crystal & space group & case & theory & remark & result & measured \\
\hline
ZnCdTe2 & P-4m2 & - & Stillinger-Weber (force field) & - & cell volume per atom 31.1 Å3/atom & - \\
tetragonal Cs$_2$Ge$_2$Cl$_3$I$_3$ & P$\bar{4}$m2, tetragonal & - & r2SCAN & - & harmonic mean of the directional hole effective masses 0.048 mₑ & - \\
trigonal SrCd$_2$As$_2$ & P$\bar{3}$m1, trigonal & with the lattice vectors of SrCd$_2$P$_2$ & PBEsol & - & lowest optical-branch frequency at the BZ center (negative for an imaginary mode) 66.41 1/cm & - \\
monoclinic Ga$_3$In$_3$N$_4$As$_2$ & Cm, monoclinic & - & PBE & - & formation enthalpy -0.05 eV/atom & - \\
trigonal Nb$_3$CN$_2$ & P$\bar{3}$m1, trigonal & +2.4% equibiaxial strain in (0001) & r2SCAN & - & density of states within about 0.2 eV of the Fermi energy 0.470 states/eV per atom & - \\
tetragonal CsTiICl$_2$ & P4/mmm, tetragonal & -1.5% [100] uniaxial strain & PBE & - & density of states within about 0.2 eV of the Fermi energy 0.697 states/eV per atom; spin polarization ratio near the Fermi energy 100 %; maximum site-projected spin moment 1.454 μ_B & - \\
tetragonal Co$_2$NiSi$_6$ & I4/mmm, tetragonal & +1% [110] uniaxial strain & r2SCAN & - & theoretical band-gap energy 0.00 eV & - \\
rhombohedral Li$_8$HfO$_6$ & R$\bar{3}$, rhombohedral & - & LAK & - & cell volume per atom 8.9 Å3/atom & - \\
tetragonal HfCoNiSi$_2$ & I$\bar{4}$m2, tetragonal & uniaxially strained by +1% along [110], zero transverse strain & PET-OMat-S (machine-learned potential) & - & energy relative to the unstrained structure 1.238 meV per atom; σ (uniaxial, tension positive) 2.857 GPa & - \\
tetragonal NiMgZn$_2$ & P4/mmm, tetragonal & - & PBE & - & cell volume per atom 14.6 Å3/atom & - \\
monoclinic NaLiY$_2$Se$_4$ & Cm, monoclinic & with the lattice vectors of NaLiY$_2$S$_4$ & LDA & - & harmonic mean of the directional hole effective masses 0.359 mₑ & - \\
Cs3Cl2Br & Immm & - & vdW-DF-cx & - & formation enthalpy -2.31 eV/atom & - \\
orthorhombic Fe$_4$Co$_3$Pd & Cmmm, orthorhombic & - & EAM (force field) & - & Hill shear modulus 65.87 GPa; E$_{VRH}$ 176.7 GPa; Poisson's ratio (Voigt–Reuss–Hill average) 0.341; longitudinal sound velocity v$_l$ (polycrystalline) 5.531 km/s; shear sound speed (polycrystalline) 2.714 km/s; Debye temperature Θ$_D$ from the average sound velocity 399.1 K & - \\
TiVS$_4$ & - & two-dimensional structure & LDA & doubtful & magnetic moment 0.00 μ_B/atom & - \\
Nb2CN & C2/m & - & r2SCAN & - & shortest bond length from N to its first coordination sphere 2.141 Å; longest N–neighbour distance in the first coordination sphere 2.316 Å & - \\
cubic ZrPtSi & F$\bar{4}$3m, cubic & - & r2SCAN & - & formation enthalpy -1.14 eV/atom & - \\
Nb2O5 & P21/m & - & MACE-MPA-0+D3(BJ) (machine-learned potential) & - & cell volume per atom 13.4 Å3/atom & Nb2O5 (C2/c): volume 11.91 Å³/atom (diffraction) \\
Ga6InAlN8 & P-42m & -0.5% biaxial strain in the (001) plane & GFN1-xTB (tight binding) & - & energy relative to the unstrained structure 0.284 meV per atom; average in-plane normal stress (+ tensile, − compressive) -0.696 GPa & - \\
cubic perovskite BTO & - & - & r2SCAN & - & electron band mass 0.64 mₑ & BaTiO3 (P4mm): electron mass 6.5 m_e \\
trigonal SnGe$_{11}$ & P3m1, trigonal & - & PBE+SOC & doubtful: it includes the strain energy of another functional's geometry & formation enthalpy 0.05 eV/atom & - \\
half-Heusler ScAuSn & F-43m & - & GW (G0W0@PBEsol) & - & theoretical smallest valence-to-conduction band gap at the same k-point 1.449 eV & - \\
orthorhombic ordered W$_{0.5}$Mo$_{0.5}$Si$_2$ & Cmmm, orthorhombic & - & WC & doubtful: it includes the strain energy of another functional's geometry & formation enthalpy -0.48 eV/atom & - \\
monoclinic YScTa$_2$O$_8$ & Cm, monoclinic & - & PBEsol & - & formation enthalpy -3.19 eV/atom & - \\
monoclinic ordered Sn$_{0.5}$Ge$_{0.25}$Si$_{0.25}$ & Cm, monoclinic & - & PBE+D3 & - & cell volume per atom 23.0 Å3/atom & - \\